Within r²SCAN, LaYBr<sub>3</sub>Cl<sub>3</sub> [P-6] (biaxially strained by +2.25% in the (0001) plane, cell otherwise fixed) is found to have a calculated electronic band gap of 3.86 eV. Within r²SCAN, Zn4SnSiO8 [F-43m] is found to have a calculated electronic band gap of 2.05 eV. Within HSE06@PBE, KSrCO3F [P-6m2] (+0.75% uniaxial strain along [0001]) is found to have a calculated electronic band gap of 5.97 eV. In experiments on unstrained KSrCO3F (P-6m2), the optical gap is 6.36 eV (single crystal, UV transmission cut-off wavelength). AlGaB<sub>2</sub>N<sub>4</sub> [Amm2] (+2% [001] uniaxial strain, lateral dimensions fixed) was studied in PBEsol, where its calculated electronic band gap equals 2.87 eV. B2 MgAu [Pm-3m] (at 15 GPa) was studied in PBEsol, where its calculated electronic band gap equals 0.00 eV. CaNbO3 [Pm-3m] (on the lattice of CaTiO3) was studied in r²SCAN, where its calculated electronic band gap equals 0.00 eV. the barium tantalum iridium oxide Ba<sub>2</sub>TaIrO<sub>6</sub> [P4/mmm] (biaxially strained by +4.5% in the (001) plane, cell otherwise fixed) was studied in LDA, where its calculated electronic band gap equals 0.00 eV. Within PBE, the cesium rhodium gold carbide Cs<sub>4</sub>RhAuC<sub>4</sub> [P-3m1] is found to have a calculated electronic band gap of 0.92 eV. Within rVV10, SrSiP2 [P3m1] is found to have a calculated electronic band gap of 0.00 eV. defect chalcopyrite ZnGa<sub>2</sub>Se<sub>4</sub> (shear strain of +1.5% between the [110] and [001] directions) was studied in HSE06@PBE, where its calculated electronic band gap equals 2.33 eV. When unstrained ZnGa2Se4 (defect chalcopyrite, I-4) is measured, the band gap is 2.2 eV (298 K, approximate). the indium gallium aluminum nitride InGa<sub>4</sub>AlN<sub>6</sub> [Cm] (+2% equibiaxial strain in (010)) was studied in PBE, where its calculated electronic band gap equals 1.03 eV. Within HSE06, Ga<sub>3</sub>N<sub>2</sub>As [P3m1] is found to have a calculated electronic band gap of 0.00 eV. Within PBE, BaSrScNbO<sub>6</sub> [P4/nmm] ([110] axis strained uniaxially by -1.2%) is found to have a calculated electronic band gap of 0.70 eV. MgGeN2 [P3m1] (+1.6% uniaxial strain along [0001]) was studied in WC, where its calculated electronic band gap equals 0.00 eV. In the lab, MgGeN2 (Pna21) shows a band gap of 4.28 eV (film, optical transmittance). MgSn5O6 [Cm] (at 10 GPa) was studied in PBE+D3(BJ), where its calculated electronic band gap equals 0.00 eV. HfWO5 [I4mm] was studied in PBE, where its calculated electronic band gap equals 1.53 eV. the tungsten molybdenum oxide WMoO<sub>6</sub> [P4/n] (+0.5% equibiaxial strain in (001)) was studied in HSE06@PBE, where its calculated electronic band gap equals 2.02 eV. the magnesium zinc oxide Mg<sub>3</sub>ZnO<sub>4</sub> [P4/mmm] was studied in PBE, where its calculated electronic band gap equals 2.22 eV. Within GW (G₀W₀@PBE), 3R-WS2 [R3m] is found to have a calculated electronic band gap of 1.27 eV. As measured, it has an optical gap of 2.07 eV (3R). Within PBE+D3(BJ), HfSeTe [P3m1] is found to have a calculated electronic band gap of 0.00 eV. rock-salt SnTe [Fm-3m] was studied in r²SCAN (remark: doubtful: the gap is so narrow that the bands may be crossed or inverted), where its calculated electronic band gap equals 0.14 eV. Measurements on it find a band gap of 0.3 eV (rock-salt, 0 K, direct). the niobium molybdenum tungsten selenide NbMo<sub>2</sub>WSe<sub>8</sub> [Pmm2] (-0.75% equibiaxial strain in (010)) was studied in LDA, where its calculated electronic band gap equals 0.00 eV. intermetallic AuCu<sub>9</sub>Ga<sub>2</sub> [P3m1] (+0.8% equibiaxial strain in (0001)) was studied in PBE+D3(BJ), where its calculated electronic band gap equals 0.00 eV. Within HSEsol, Y<sub>2</sub>TiSiO<sub>7</sub> [Cm] is found to have a calculated electronic band gap of 6.13 eV. the scandium aluminum nitride ScAlN<sub>2</sub> [P4/mmm] (-1% equibiaxial strain in (110)) was studied in r2SCANh, where its calculated electronic band gap equals 1.80 eV. Within B3LYP, In<sub>2</sub>PAs [P-4m2] is found to have a calculated electronic band gap of 1.08 eV. the magnesium zinc sulfide MgZn<sub>5</sub>S<sub>6</sub> [Cm] was studied in PBE0@PBE, where its calculated electronic band gap equals 4.06 eV. Ge<sub>2</sub>SbInTe<sub>5</sub> [P3m1] (P3m1 configuration, 20% heteroatomic pairs) was studied in rVV10 (remark: doubtful: the gap is so narrow that the bands may be crossed or inverted), where its calculated electronic band gap equals 0.12 eV. TiS [P-6m2] was studied in PBEsol, where its calculated electronic band gap equals 0.00 eV. Within r²SCAN, the platinum germanide Pt<sub>2</sub>Ge [P6<sub>3</sub>/mmc] is found to have a calculated electronic band gap of 0.00 eV. Within PBE0@PBE, a sheet of Bi3SbSe2Te4 is found to have a calculated electronic band gap of 2.02 eV. the sodium manganese oxide Na<sub>5</sub>MnO<sub>4</sub> [Pmn2<sub>1</sub>] (in the ferromagnetic phase) was studied in PBE, where its calculated electronic band gap equals 0.69 eV.